Relaxed structures from a DFT study of interstitial Ag in SrBi2Ta2O9 (Cmc21)

They can include metastable forms and reference structures, such as a clean host or a free molecule. Learned potentials proposed many of the starting structures, and made any amorphous part.

A periodic cell (AgBi16O72Sr8Ta16, charge +1), relaxed in r2SCAN with forces of up to 0.29 eV/Å left:
113
Lattice="0 0 -11.1166 0 11.1055 -5.5583 12.5713 -2.7764 0" pbc="T T T"
O 10.454 8.398 -15.514
O 1.706 8.36 -15.408
O 6.292 8.401 -15.123
O 8.645 4.499 -14.095
O 0.041 6.647 -14.112
O 3.952 7.315 -14.101
Ta 10.495 4.146 -14.023
Ta 2.088 6.932 -13.998
Sr 0.054 9.728 -14.027
Bi 7.535 6.748 -13.58
Bi 5.012 9.489 -13.556
Bi 4.985 4.004 -13.491
O 10.488 2.681 -12.739
O 2.131 5.444 -12.738
O 11.022 5.46 -12.658
O 10.454 8.229 -12.742
O 1.705 2.704 -12.603
O 1.714 8.257 -12.613
O 6.31 8.207 -12.363
O 6.266 2.677 -12.307
O 6.276 5.444 -12.323
O 8.759 6.31 -11.545
O 8.618 1.011 -11.327
O 3.949 3.754 -11.283
O 0.003 4.382 -11.287
Ta 10.627 6.862 -11.311
O 3.978 9.337 -11.34
O 0.025 9.942 -11.318
Sr 0.002 1.378 -11.192
Ta 10.468 1.371 -11.218
Ta 2.101 4.135 -11.213
Sr 0.041 6.884 -11.186
Ta 2.148 9.691 -11.227
Bi 7.529 -1.239 -10.756
Bi 4.981 1.531 -10.771
Bi 7.488 4.288 -10.781
Bi 5.03 7.102 -10.735
O 2.093 0.058 -9.952
O 10.457 2.841 -9.951
O 2.115 5.621 -9.956
Ag 8.311 7.718 -9.957
O 10.537 8.37 -9.967
O 10.861 0.04 -9.834
O 1.689 2.812 -9.831
O 10.876 5.578 -9.847
O 1.712 8.373 -9.843
O 6.254 0.081 -9.585
O 6.28 5.624 -9.551
O 6.243 8.523 -9.624
O 6.261 2.811 -9.536
O 3.933 1.772 -8.55
O 12.562 -1.637 -8.505
O 8.603 -1.023 -8.546
O 8.611 4.485 -8.458
O 0.012 6.696 -8.514
O 3.957 7.309 -8.539
Ta 10.444 -1.378 -8.45
Ta 2.081 1.392 -8.439
Sr 12.566 1.39 -8.425
Ta 10.47 4.166 -8.442
Ta 2.105 6.944 -8.443
Sr 0.006 9.715 -8.424
Bi 7.457 1.303 -8.087
Bi 4.952 3.938 -7.979
Bi 5.034 9.499 -7.975
Bi 7.541 6.571 -7.653
O 2.116 -0.102 -7.181
O 10.502 2.677 -7.181
O 2.118 5.452 -7.185
O 10.401 8.229 -7.186
O 1.689 2.705 -7.055
O 10.864 5.498 -7.064
O 1.709 8.267 -7.054
O 10.844 -0.07 -7.045
O 6.197 -0.021 -6.851
O 6.253 2.67 -6.78
O 6.281 8.193 -6.743
O 6.171 5.359 -6.643
O 3.93 3.745 -5.785
O 8.598 1.084 -5.734
Ta 10.477 1.369 -5.675
Ta 2.08 4.148 -5.661
O 0.007 4.391 -5.732
O 8.624 6.503 -5.691
Sr 0.008 6.92 -5.659
Ta 10.507 6.922 -5.656
O 12.55 7.177 -5.743
O 3.963 9.333 -5.731
Ta 2.126 9.69 -5.669
Sr 0.002 1.376 -5.645
Bi 7.472 -0.902 -5.323
Bi 4.916 1.609 -5.183
Bi 7.509 4.231 -5.108
Bi 4.974 7.085 -5.139
O 2.114 0.063 -4.398
O 10.487 2.844 -4.404
O 2.162 5.617 -4.405
O 10.876 0.038 -4.292
O 1.695 2.809 -4.278
O 10.894 5.588 -4.278
O 6.217 0.181 -3.991
O 6.216 2.881 -3.971
O 6.241 5.612 -3.955
O 8.639 -0.939 -3.001
O 3.932 1.777 -2.978
O 12.567 -1.637 -2.939
Ta 10.472 -1.37 -2.877
Ta 2.088 1.387 -2.879
Sr 0.003 4.144 -2.856
Bi 7.535 1.209 -2.383
O 2.113 -0.103 -1.62
O 10.874 -0.072 -1.491
O 6.275 -0.121 -1.226

A periodic cell (AgBi16O72Sr8Ta16, charge +3), relaxed in r2SCAN with forces of up to 0.10 eV/Å left:
113
Lattice="0 0 -11.1166 0 11.1055 -5.5583 12.5713 -2.7764 0" pbc="T T T"
O 10.427 8.36 -15.506
O 1.731 8.349 -15.408
O 6.329 8.427 -15.208
O 12.56 3.941 -14.071
O 8.601 4.515 -14.065
O 3.977 7.293 -14.097
Ta 10.467 4.167 -13.994
Sr 12.548 6.926 -14.012
Ta 2.135 6.95 -14.018
Bi 5.133 9.729 -13.751
Bi 5.083 4.071 -13.637
Bi 7.64 6.724 -13.597
O 10.474 2.703 -12.7
O 2.11 5.475 -12.701
O 10.462 8.261 -12.716
O 1.726 2.698 -12.64
O 10.847 5.518 -12.63
O 1.715 8.262 -12.618
O 6.458 8.399 -12.534
O 6.287 5.502 -12.416
O 6.282 2.752 -12.295
O 8.578 6.58 -11.378
O 3.973 9.454 -11.4
O 8.581 1.015 -11.313
Ta 1.926 4.058 -11.335
O 0.018 4.424 -11.264
Ta 2.062 9.69 -11.273
Sr 12.528 -1.471 -11.231
Ta 10.414 1.361 -11.223
Sr 12.528 4.19 -11.247
Ta 10.417 6.925 -11.23
O 12.57 7.129 -11.25
O 3.938 3.877 -11.121
Bi 5.109 7.572 -11.142
Bi 7.61 -1.256 -10.805
Bi 7.433 4.285 -10.827
Bi 5.045 1.565 -10.727
O 10.876 0.025 -9.876
O 2.111 0.053 -9.935
O 1.677 2.767 -9.872
O 10.449 2.814 -9.926
O 2.105 5.524 -9.898
O 10.808 5.567 -9.851
O 10.434 8.377 -9.928
Ag 4.101 5.397 -9.784
O 1.775 8.349 -9.848
O 6.321 8.524 -9.661
O 6.307 0.057 -9.593
O 6.125 5.587 -9.646
O 6.329 2.789 -9.513
O 8.623 -0.993 -8.61
O 0.03 6.681 -8.579
O 3.932 7.049 -8.607
O 12.548 -1.638 -8.534
Ta 10.475 -1.391 -8.464
O 3.957 1.673 -8.5
Ta 10.383 4.178 -8.46
O 8.556 4.501 -8.48
Sr 12.527 6.966 -8.46
Ta 2.075 1.402 -8.448
Sr 12.543 1.372 -8.428
Ta 1.953 6.99 -8.381
Bi 7.639 1.204 -7.992
Bi 5.107 9.602 -7.991
Bi 7.49 6.695 -7.948
Bi 5.039 3.762 -7.709
O 2.023 -0.077 -7.173
O 10.497 2.711 -7.165
O 10.486 8.27 -7.164
O 10.847 -0.047 -7.083
O 1.704 2.736 -7.078
O 2.071 5.488 -7.129
O 10.892 5.487 -7.095
O 1.708 8.293 -7.056
O 6.322 -0.067 -6.825
O 6.301 8.222 -6.835
O 6.25 5.412 -6.733
O 6.421 2.611 -6.631
O 8.604 6.561 -5.891
O 8.624 1.028 -5.762
O 3.963 9.354 -5.776
Sr 12.545 -1.424 -5.674
Ta 10.481 1.379 -5.679
O 3.945 3.725 -5.708
Ta 2.072 4.139 -5.652
O 0.003 4.382 -5.711
Ta 10.47 6.909 -5.694
O 12.557 7.131 -5.711
Sr 12.539 4.157 -5.606
Ta 2.124 9.726 -5.644
Bi 7.671 -1.127 -5.205
Bi 7.579 4.296 -5.188
Bi 5.028 7.113 -5.214
Bi 5.031 1.47 -5.112
O 2.111 0.043 -4.407
O 10.467 2.814 -4.362
O 2.11 5.583 -4.353
O 10.861 0.017 -4.314
O 1.69 2.79 -4.287
O 10.795 5.57 -4.303
O 6.326 0.106 -3.974
O 6.303 2.869 -3.952
O 6.264 5.605 -4.004
O 8.63 -0.95 -2.971
O -0.001 1.151 -2.965
Ta 2.105 1.331 -2.951
O 3.956 1.696 -3.009
Ta 10.475 -1.366 -2.892
Sr 12.531 1.403 -2.944
Bi 7.566 1.255 -2.403
O 2.077 -0.088 -1.611
O 10.889 -0.023 -1.509
O 6.275 -0.075 -1.236

A periodic cell (AgBi16O72Sr8Ta16, charge +3, atomic moments summing to 1.8 μB), relaxed in r2SCAN with forces of up to 0.35 eV/Å left:
113
Lattice="0 0 -11.1166 0 11.1055 -5.5583 12.5713 -2.7764 0" pbc="T T T"
O 10.433 8.383 -15.498
O 1.723 8.368 -15.395
O 6.305 8.439 -15.174
O 12.566 3.925 -14.076
O 8.612 4.533 -14.089
O 3.975 7.315 -14.099
Ta 10.481 4.17 -13.994
Sr 12.552 6.93 -14
Ta 2.127 6.961 -14.01
Bi 5.112 9.689 -13.69
Bi 5.071 4.034 -13.582
Bi 7.624 6.734 -13.609
O 10.446 2.703 -12.708
O 2.116 5.478 -12.714
O 10.468 8.265 -12.717
O 1.709 2.71 -12.636
O 10.868 5.51 -12.625
O 1.71 8.268 -12.614
O 6.421 8.344 -12.485
O 6.297 5.491 -12.397
O 6.283 2.717 -12.283
O 8.606 6.547 -11.374
O 3.975 9.391 -11.37
O 8.585 1.007 -11.302
O 12.563 1.63 -11.306
Ta 1.948 4.088 -11.312
Ta 2.079 9.7 -11.258
O 0.008 9.936 -11.273
Sr 12.53 -1.44 -11.229
Ta 10.426 1.368 -11.221
O 3.918 3.811 -11.21
Sr 12.544 4.176 -11.223
Ta 10.449 6.929 -11.229
Bi 5.124 7.473 -11.058
Bi 7.564 -1.235 -10.798
Bi 5.048 1.575 -10.756
Bi 7.525 4.356 -10.799
O 10.878 0.031 -9.859
O 2.179 0.085 -9.931
O 1.672 2.792 -9.858
O 10.465 2.823 -9.926
O 2.018 5.561 -9.912
O 10.838 5.584 -9.851
O 10.438 8.383 -9.932
O 1.732 8.37 -9.847
Ag 4.136 5.302 -9.67
O 6.257 5.701 -9.654
O 6.297 0.086 -9.565
O 6.324 8.496 -9.622
O 6.293 2.875 -9.498
O 8.623 -0.994 -8.557
O 3.918 7.199 -8.559
Ta 10.475 -1.379 -8.454
O 0.003 1.128 -8.526
O 12.567 3.948 -8.527
Ta 10.425 4.187 -8.45
O 8.587 4.536 -8.534
Ta 2.046 1.418 -8.436
Sr 12.543 1.416 -8.443
O 3.952 1.82 -8.435
Ta 1.985 7.009 -8.393
Sr 12.536 6.965 -8.437
Bi 7.663 1.136 -7.973
Bi 7.526 6.709 -7.972
Bi 5.058 9.545 -7.962
Bi 5.102 3.687 -7.707
O 2.085 -0.071 -7.175
O 10.475 2.712 -7.16
O 2.072 5.493 -7.157
O 10.482 8.267 -7.158
O 10.88 -0.04 -7.077
O 1.664 2.745 -7.07
O 10.868 5.508 -7.073
O 1.695 8.304 -7.047
O 6.328 -0.106 -6.798
O 6.261 5.368 -6.797
O 6.297 8.2 -6.81
O 6.429 2.559 -6.621
O 8.634 0.997 -5.772
O 3.947 3.742 -5.83
O 8.597 6.548 -5.809
O 3.953 9.323 -5.772
Sr 12.551 -1.413 -5.653
Ta 10.481 1.38 -5.672
Ta 2.049 4.164 -5.667
O 0.013 4.408 -5.703
Ta 10.451 6.919 -5.674
O 0.003 9.938 -5.691
Sr 12.544 4.18 -5.621
Ta 2.112 9.736 -5.636
Bi 7.658 -1.157 -5.185
Bi 5.003 7.126 -5.187
Bi 5.041 1.445 -5.078
Bi 7.591 4.3 -5.139
O 2.129 0.06 -4.403
O 10.456 2.825 -4.37
O 2.144 5.606 -4.375
O 10.867 0.027 -4.304
O 1.734 2.815 -4.29
O 10.827 5.584 -4.29
O 6.327 0.089 -3.969
O 6.267 5.623 -4.013
O 6.296 2.867 -3.942
O 8.626 -0.972 -2.969
O 0.007 1.159 -2.969
O 3.964 1.718 -2.978
Ta 10.472 -1.368 -2.886
Ta 2.107 1.353 -2.926
Sr 12.54 1.395 -2.914
Bi 7.559 1.228 -2.382
O 2.092 -0.079 -1.607
O 10.868 -0.034 -1.504
O 6.258 -0.094 -1.216

A periodic cell (AgBi16O72Sr8Ta16, charge +2, atomic moments summing to 0.9 μB), relaxed in r2SCAN with forces of up to 0.14 eV/Å left:
113
Lattice="0 0 -11.1166 0 11.1055 -5.5583 12.5713 -2.7764 0" pbc="T T T"
O 10.453 8.367 -15.483
O 1.735 8.349 -15.409
O 6.293 8.388 -15.12
O 8.621 4.487 -14.097
O 0.011 6.685 -14.078
O 3.953 7.299 -14.076
Ta 10.469 4.116 -14.04
Ta 2.091 6.936 -13.993
Sr 0.045 9.714 -14.036
Bi 7.505 6.808 -13.571
Bi 4.953 9.483 -13.611
Bi 5 4.014 -13.487
O 10.48 2.676 -12.73
O 2.102 5.455 -12.722
O 10.468 8.239 -12.71
O 1.685 2.705 -12.614
O 10.893 5.463 -12.634
O 1.707 8.272 -12.614
O 6.273 8.253 -12.395
O 6.293 2.673 -12.329
O 6.284 5.478 -12.294
O 8.616 0.989 -11.349
O 12.564 1.604 -11.264
O 3.949 3.754 -11.32
O 8.659 6.557 -11.269
Ta 10.624 6.842 -11.312
O 3.99 9.331 -11.347
O 0.011 9.93 -11.295
Sr 0.017 1.36 -11.167
Ta 10.458 1.382 -11.201
Ta 2.093 4.129 -11.217
Sr 0.041 6.879 -11.2
Ta 2.164 9.685 -11.222
Bi 7.531 -1.239 -10.778
Bi 4.966 1.529 -10.805
Bi 5.06 7.077 -10.756
Bi 7.517 4.337 -10.739
O 2.116 0.039 -9.942
O 10.428 2.827 -9.934
O 2.12 5.6 -9.942
O 10.875 5.55 -9.853
O 10.56 8.319 -9.914
O 10.846 0.021 -9.836
O 1.702 2.798 -9.84
O 1.723 8.359 -9.848
Ag 8.443 8.081 -9.743
O 6.247 0.086 -9.633
O 6.258 2.822 -9.568
O 6.318 8.436 -9.637
O 6.247 5.583 -9.513
O 3.941 1.773 -8.57
Ta 10.435 -1.387 -8.451
O 8.594 -1.043 -8.531
O 0.003 1.134 -8.511
O 8.608 4.467 -8.463
O 0.004 6.686 -8.523
O 3.964 7.293 -8.532
Ta 2.089 1.381 -8.442
Sr 0.004 4.153 -8.433
Ta 10.486 4.164 -8.434
Ta 2.112 6.937 -8.447
Sr 0.015 9.698 -8.424
Bi 7.437 1.355 -8.163
Bi 4.927 3.948 -7.983
Bi 5.054 9.452 -7.976
Bi 7.536 6.52 -7.699
O 2.114 -0.095 -7.163
O 10.515 2.681 -7.168
O 2.101 5.461 -7.166
O 1.708 2.71 -7.058
O 10.867 5.498 -7.064
O 10.472 8.244 -7.147
O 1.703 8.264 -7.063
O 10.855 -0.076 -7.049
O 6.128 0.03 -6.941
O 6.247 2.682 -6.808
O 6.293 8.169 -6.738
O 6.156 5.362 -6.626
O 8.592 1.072 -5.795
O 3.934 3.774 -5.765
O 3.969 9.331 -5.799
Ta 10.479 1.35 -5.692
Sr 0.018 1.372 -5.669
O 12.566 1.594 -5.716
Ta 2.079 4.145 -5.661
O 8.629 6.493 -5.706
Sr 0.015 6.913 -5.658
O 12.566 7.151 -5.713
Ta 2.123 9.683 -5.678
Ta 10.504 6.911 -5.648
Bi 7.432 -0.85 -5.514
Bi 4.915 1.633 -5.201
Bi 4.99 7.06 -5.167
Bi 7.529 4.239 -5.087
O 2.126 0.051 -4.384
O 10.461 2.819 -4.398
O 2.113 5.6 -4.376
O 10.85 0.023 -4.285
O 1.704 2.793 -4.282
O 10.882 5.565 -4.276
O 6.231 0.169 -4.072
O 6.235 2.874 -3.97
O 6.268 5.638 -3.941
O 12.569 -1.646 -2.966
O 8.658 -1.123 -3.005
O 3.952 1.786 -2.956
Ta 2.118 1.391 -2.881
Sr 0.022 4.172 -2.867
Ta 10.567 -1.351 -2.831
Bi 7.497 1.21 -2.414
O 2.094 -0.091 -1.612
O 10.892 -0.055 -1.486
O 6.268 -0.135 -1.262

A periodic cell (AgBi16O72Sr8Ta16, charge +3), relaxed in r2SCAN with forces of up to 0.13 eV/Å left:
113
Lattice="0 0 -11.1166 0 11.1055 -5.5583 12.5713 -2.7764 0" pbc="T T T"
O 10.466 8.392 -15.466
O 1.734 8.421 -15.378
O 6.329 8.388 -15.129
O 8.616 4.554 -14.137
O 0.014 6.739 -14.052
Ta 10.466 4.202 -13.986
Ta 2.103 6.973 -14.044
Sr 12.549 6.97 -14.003
O 3.962 7.338 -14.029
Bi 7.647 6.75 -13.818
Bi 4.971 3.942 -13.507
Bi 5.075 9.544 -13.529
O 10.444 2.746 -12.693
O 2.141 5.487 -12.73
O 10.479 8.294 -12.683
O 1.635 2.724 -12.595
O 10.877 5.551 -12.617
O 1.764 8.235 -12.554
O 6.403 5.555 -12.351
O 6.535 8.331 -12.436
O 6.3 2.737 -12.288
O 8.594 1.042 -11.293
O 12.554 1.65 -11.293
O 3.906 3.777 -11.345
Ta 2.04 4.124 -11.253
O 8.653 6.531 -11.264
O 3.927 9.339 -11.328
Ta 2.015 9.855 -11.262
O 0.049 9.99 -11.266
Sr 12.52 -1.4 -11.187
Ta 10.457 1.383 -11.213
Sr 12.517 4.164 -11.223
Ta 10.436 6.944 -11.21
Ag 6.361 7.02 -10.955
Bi 3.625 7.183 -10.934
Bi 7.55 -1.17 -10.752
Bi 4.994 1.559 -10.734
Bi 7.607 4.151 -10.738
O 2.151 0.136 -9.982
O 2.093 5.667 -9.993
O 10.473 2.852 -9.918
O 1.797 8.335 -9.923
O 10.468 8.406 -9.913
O 10.858 0.051 -9.834
O 1.663 2.864 -9.819
O 10.899 5.606 -9.826
O 6.377 5.589 -9.584
O 6.238 0.076 -9.533
O 6.305 2.836 -9.53
O 6.531 8.425 -9.544
O 3.878 7.302 -8.731
O 8.604 -1 -8.561
O 0.003 1.169 -8.503
Ta 2.076 1.46 -8.458
O 3.934 1.837 -8.547
O 8.6 4.458 -8.512
O 0.038 6.722 -8.521
Ta 10.445 -1.358 -8.431
Sr 12.522 1.399 -8.408
Ta 10.443 4.202 -8.442
Sr 12.55 6.978 -8.404
Ta 1.994 6.941 -8.325
Bi 7.516 1.248 -7.997
Bi 5.078 9.521 -8.011
Bi 4.964 3.991 -7.937
Bi 7.601 6.75 -7.89
O 2.136 -0.094 -7.243
O 2.141 5.441 -7.187
O 10.827 -0.014 -7.051
O 10.524 2.748 -7.14
O 10.863 5.532 -7.064
O 10.458 8.289 -7.138
O 1.69 2.716 -7.03
O 1.699 8.283 -7.027
O 6.264 -0.042 -6.751
O 6.263 2.686 -6.765
O 6.259 5.458 -6.765
O 6.301 8.209 -6.787
O 3.943 3.781 -5.806
O 3.959 9.349 -5.829
O 8.601 1.115 -5.722
Ta 10.466 1.417 -5.655
O 0.019 4.41 -5.725
O 8.618 6.569 -5.722
Ta 10.474 6.942 -5.652
O 0.015 9.965 -5.721
Sr 12.505 -1.335 -5.636
Ta 2.086 4.135 -5.632
Sr 12.528 4.177 -5.599
Ta 2.126 9.759 -5.65
Bi 7.654 -1.066 -5.19
Bi 5.03 1.547 -5.208
Bi 7.516 4.257 -5.226
Bi 5.032 7.108 -5.213
O 2.16 0.142 -4.409
O 10.505 2.862 -4.352
O 2.131 5.655 -4.411
O 10.853 0.064 -4.285
O 10.874 5.611 -4.272
O 1.704 2.847 -4.249
O 6.277 0.103 -3.985
O 6.266 2.868 -3.988
O 6.291 5.643 -4.034
O 8.629 -0.93 -2.959
O 0.004 1.167 -2.959
Ta 10.466 -1.352 -2.873
Ta 2.085 1.421 -2.858
Sr 12.531 1.43 -2.869
O 3.931 1.877 -2.887
Bi 7.538 1.222 -2.401
O 2.11 -0.092 -1.651
O 10.868 -0.018 -1.492
O 6.248 -0.08 -1.222

A periodic cell (AgBi16O72Sr8Ta16, charge +1), relaxed in r2SCAN with forces of up to 0.14 eV/Å left:
113
Lattice="0 0 -11.1166 0 11.1055 -5.5583 12.5713 -2.7764 0" pbc="T T T"
O 10.406 8.398 -15.529
O 1.723 8.376 -15.413
O 6.314 8.433 -15.097
O 8.633 4.511 -14.113
O 0.03 6.711 -14.082
O 3.975 7.344 -14.096
Ta 10.485 4.171 -14.017
Ta 2.128 6.959 -14.016
Sr 0.018 9.693 -13.996
Bi 4.983 4.022 -13.549
Bi 7.538 6.783 -13.541
Bi 4.999 9.545 -13.515
O 2.151 5.452 -12.769
O 10.481 8.241 -12.75
O 10.486 2.699 -12.738
O 1.699 2.703 -12.637
O 10.883 5.498 -12.633
O 1.725 8.265 -12.626
O 6.268 5.45 -12.373
O 6.303 8.244 -12.361
O 6.282 2.732 -12.33
O 3.954 3.741 -11.372
O 0.04 4.396 -11.312
O 8.623 6.565 -11.348
O 3.958 9.331 -11.35
O 0.022 9.942 -11.305
O 8.639 1.038 -11.228
Sr 0.016 1.368 -11.221
Ta 10.479 1.371 -11.243
Ta 2.105 4.149 -11.241
Sr 0.014 6.928 -11.227
Ta 10.46 6.913 -11.245
Ta 2.098 9.699 -11.23
Bi 7.472 4.226 -10.884
Bi 5.028 1.545 -10.807
Bi 5.027 7.164 -10.754
Bi 7.62 -1.084 -10.46
O 2.12 0.073 -9.979
O 10.529 2.839 -9.959
O 2.135 5.623 -9.976
O 10.483 8.394 -9.967
O 10.892 0.022 -9.867
O 1.719 2.809 -9.856
O 10.864 5.587 -9.853
O 1.706 8.375 -9.855
O 6.283 2.841 -9.582
O 6.229 5.554 -9.634
O 6.32 8.464 -9.595
O 6.228 0.139 -9.471
O 12.564 -1.661 -8.553
O 3.962 7.36 -8.605
O 8.644 -0.981 -8.494
Ta 2.128 1.392 -8.468
O 3.968 1.744 -8.542
Sr 0.028 4.178 -8.463
Ta 10.518 4.156 -8.468
O 8.626 4.443 -8.515
O 0.034 6.705 -8.525
Ta 2.125 6.947 -8.462
Ta 10.545 -1.387 -8.45
Sr 0.015 9.7 -8.443
Bi 7.539 6.388 -8.094
Bi 4.933 3.92 -7.966
Bi 5.013 9.525 -7.97
Bi 7.529 1.301 -7.926
Ag 8.186 8.98 -7.348
O 2.11 -0.092 -7.201
O 10.517 2.688 -7.193
O 2.195 5.457 -7.22
O 10.495 8.28 -7.199
O 10.927 -0.058 -7.078
O 1.705 2.709 -7.092
O 10.888 5.501 -7.094
O 1.721 8.265 -7.071
O 6.211 8.105 -6.86
O 6.259 -0.069 -6.764
O 6.248 2.642 -6.769
O 6.248 5.328 -6.785
O 8.676 1.021 -5.795
O 3.952 3.738 -5.815
O 0.067 4.451 -5.804
O 8.647 6.465 -5.802
O 3.962 9.335 -5.775
Sr 0.07 1.348 -5.7
Ta 10.521 1.379 -5.694
Ta 2.102 4.16 -5.683
Ta 10.475 6.917 -5.681
Sr 0.018 6.951 -5.655
O 12.568 7.171 -5.746
Ta 2.114 9.702 -5.687
Bi 7.557 -1.209 -5.281
Bi 5.014 1.518 -5.209
Bi 7.547 4.312 -5.157
Bi 5.043 7.135 -5.202
O 2.144 0.082 -4.413
O 11.079 0.062 -4.35
O 10.51 2.83 -4.398
O 2.152 5.626 -4.413
O 1.727 2.818 -4.296
O 10.883 5.591 -4.298
O 6.307 0.112 -4.039
O 6.277 2.843 -3.977
O 6.288 5.647 -4.01
O 8.803 -0.716 -3.283
Ta 10.641 -1.332 -2.975
O 0.026 1.133 -2.989
Ta 2.161 1.406 -2.899
O 3.989 1.771 -2.944
Sr 0.057 4.214 -2.872
Bi 7.493 1.258 -2.504
O 2.115 -0.093 -1.646
O 10.896 -0.042 -1.528
O 6.298 -0.07 -1.256
